Benchmark for C5H11NO2S (C2/c)

Volume
- calculated, r2SCAN+rVV10: 8.64 Å³/atom
- lab: 9.06 Å³/atom (105 K, diffraction)